Simulation summary

## Co2Pt3Ni2 [R3m]
MACE-MPA-0 (machine-learned potential) results
lowest optical phonon at the zone centre (negative if imaginary): 38.45 cm⁻¹

## MgCd3Se2Te2 [Cmmm]
optB88-vdW results
remark: doubtful: it includes the strain energy of another functional's geometry
energy of formation: -0.6 eV/atom

## Na4NiPtSe4 [Cm]
HSE results
calculated smallest direct gap: 2.361 eV

## MgCdCl2 [P6_3/mmc, no. 194]
LDA results
remark: doubtful: the gap is so narrow that the bands may be inverted
hole mass (harmonic mean over directions): 0.320 m_e

## CoPtCu5 [R3m, no. 160]
HSE results
density of states within about 0.2 eV of the Fermi level: 0.295 states/eV per atom
spin polarisation near the Fermi level: -17.27 %
largest spin moment on one atom: 2.230 μB

## PtFe15 [Pm-3m, no. 221], +1% uniaxial deformation along [001]
MEAM (force field) results
energy relative to the unstrained cell: 0.576 meV/atom
uniaxial stress, positive in tension: 1.522 GPa

## BaCr3O4 [Cmmm]
GGA-PBEsol results
remark: not the ground state
energy of formation: -1.7 eV/atom

## C2H6Hg [P2_1/c, no. 14]
LDA results
mean electron mass: 1.37 m_e

## C4H7I2NTe2 [Cc, no. 9], +3.6% uniaxial deformation along [001], cell otherwise fixed
HSE results
mean electron mass: 1.85 m_e

## In2AlPAs2 [Pm, no. 6]
PET-OMAD-S (machine-learned potential) results
remark: without LO-TO splitting
top optical phonon: 407 cm-1

## Y2Si2O7 [Fd-3m]
SCAN results
calculated band gap: 5.5 eV

## CsVCl6 [F-43m, no. 216]
HSE results
Poisson's ratio (Hill average): 0.374
longitudinal speed of sound in a polycrystal: 1.641 km/s
transverse speed of sound in a polycrystal: 0.736 km/s
elastic Debye temperature: 75.20 K

## In2Te2ClBr [Cm, no. 8]
revM06 results
calculated smallest direct gap: 3.989 eV

## In3Al2P5 [R3m, no. 160]
HSE results
calculated smallest direct gap: 2.168 eV
median energy of the optical transitions: 5.130 eV
expt.: In3Al2P5 (alloy, P63mc): band gap = 2.23 eV (nanostructure, 300 K, photoluminescence)

## VCoGe2 [P4/nmm, no. 129], (001) biaxial strain, ε = -1%
MS1 results
density of states within about 0.2 eV of the Fermi level: 0.645 states/eV per atom

## AgAl6Sn [P4/mmm, no. 123]
LDA results
remark: doubtful
density of states within about 0.2 eV of the Fermi level: 0.453 states/eV per atom

## Mn2Pd3Ni [C2/m, no. 12], -0.8% uniaxial deformation along [010]
r²SCAN results
density of states within about 0.2 eV of the Fermi level: 0.579 states/eV per atom
spin polarisation near the Fermi level: -50.73 %
largest spin moment on one atom: 4.083 μB

## Cu2ZnGeS4 [Pmn2_1, no. 31], external pressure of 12 GPa
r²SCAN results
median energy of the optical transitions: 5.883 eV

## AgZn5 [P4/mmm, no. 123]
r²SCAN results
energy of formation: 0.0 eV/atom

## ScCd2Zn [Fm-3m]
GGA-PBEsol results
density: 7.439 g/cm³
mean distance to the nearest neighbour: 2.896 Å
lattice constant a: 6.689 Å
mean distance from the Cd site to its 8 nearest neighbours: 2.896 Å

## Nb3Si2 [P4/mbm], -2% biaxial strain in the (110) plane
MN15-L results
calculated band gap: 0.0 eV

## VPtS3Se [P3m1, no. 156], AFM, alternating (10-10) planes
rev-vdW-DF2 results
density of states within about 0.4 eV of the Fermi level: 0.487 states/eV per atom
largest spin moment on one atom: 0.838 μB
energy relative to the ferromagnetic start: 57.13 meV per V atom

## HfCrRuAl [F-43m, no. 216]
r²SCAN results
volume: 15 Å³/atom

## AgAuIn4 [Pmma, no. 51]
GGA-PBEsol results
volume: 22 Å³/atom

## Ti2TeSe [P-6m2, no. 187]
r²SCAN results
energy of formation: -0.9 eV/atom

## Ni12AlP3 [P4/mmm, no. 123], (100) biaxial strain, ε = -0.8%
r²SCAN results
lattice constant c: 13.78 Å
density: 8.233 g/cm³
mean distance to the nearest neighbour: 2.394 Å
shortest distance from Ni to its first shell of neighbours: 2.341 Å
longest distance from Ni to its first shell of neighbours: 2.526 Å
strain normal to the (100) plane: 0.865 %

## CoAsS [Pmn2_1, no. 31], P21 starting geometry
GGA-PBEsol results
density of states within about 0.2 eV of the Fermi level: 0.087 states/eV per atom
energy relative to the Pca21 structure: 9.83 meV/atom

## Rh2AgGe [P4/mmm, no. 123], P4/mmm-ordered, unlike-pair fraction 33%
HISS+SOC results
remark: doubtful: it includes the strain energy of another functional's geometry
energy relative to the Fm-3m order: -118.9 meV/atom

## WO3 [P4/nmm, no. 129]
AM05 results
energy relative to the P21/c structure: 3.64 meV/atom

## C18H4F4N4O4 [P-1, no. 2]
HSE06+D3 results
remark: doubtful
mean electron mass: 3.97 m_e

## AlB4N5 [I-4m2, no. 119], (100) biaxial strain, ε = -1.5%
TASK results
mean electron mass: 0.47 m_e

## PtCu6 [R-3, no. 148]
GGA-PBEsol results
volume: 12 Å³/atom